| Formula | Space group | System | experiment | Method | Volume [Å³/atom] |
|---|---|---|---|---|---|
| ordered Hg0.5Zn0.5Te | I-42d | - | - | GGA-PBEsol | 30.9 |
| hcp Ir | P63/mmc | - | Ir (Fm-3m): volume 14.15 Å³/atom (diffraction) | GFN1-xTB (tight binding) | 15.4 |
| BaSr4N2Te2 | C2/m | - | - | r²SCAN | 31.7 |
| NbVAl | Imma | - | - | r²SCAN | 15.6 |
| Ac2O3 | P-3m1 | external pressure of 12 GPa | Ac2O3 (P-3m1) at ambient pressure: volume 18.16 Å³/atom (diffraction) | GGA-PBEsol | 16.1 |
| Na2Ag2TiS4 | C222 | - | - | GGA-PBEsol | 22.7 |
| RbNbO3 | R3m | - | RbNbO3 (P-1): volume 17.27 Å³/atom (diffraction) | r²SCAN | 13.7 |
| Ta2CrFe | Fm-3m | +3% biaxial strain in the (001) plane | - | PET-OMat-S (machine-learned potential) | 15.1 |
| CuZn2Al | I-4m2 | - | - | PET-OMat-S (machine-learned potential) | 14.2 |
| MnGaGe | P4/nmm | -1.6% axial strain in the [100] direction | - | GGA-PBEsol | 14.4 |
| RbNaCdSnCl6 | R3 | - | - | PET-MAD-S 1.6 (machine-learned potential) | 28.9 |
| RbAlSi | P-6m2 | - | - | MS2 | 30.1 |
| Co2N | Pnnm | ε_biax = +2.4% in the (001) plane | unstrained Co2N (Pnnm): volume 9.52 Å³/atom (diffraction) | LDA | 8.8 |
| CaZrGa | P4/nmm | - | - | HSE | 26.2 |
| NiAs-type NiTe | - | - | volume 18.45 Å³/atom (diffraction) | PET-OMAD-S (machine-learned potential) | 17.9 |
| RuCu3 | P-6m2 | - | - | HSE | 12.5 |
| ScWO4 | Cmmm | - | - | HSE | 11.5 |
| TaNb3TiN5 | P3m1 | - | - | GGA-PBEsol | 10.4 |
| Li2GeSSe2 | Imm2 | - | - | r²SCAN | 22.3 |
| Ca2PdO4 | Cmmm | - | - | LDA | 13.7 |
| HfSi | P63/mmc | - | HfSi (Pnma): volume 16.97 Å³/atom (diffraction) | GGA-PBEsol | 23.3 |
| LiBiOSe | P4/nmm | -2.25% biaxial strain in the (001) plane | - | MS1 | 17.3 |
| Ta2O5 | Cmmm | at 9 GPa | Ta2O5 (Pmmm) at ambient pressure: volume 12.73 Å³/atom (diffraction) | optPBE-vdW | 13.7 |
| MgCdZnTeSe2 | C2 | - | - | PET-MAD-S 1.6 (machine-learned potential) | 27.9 |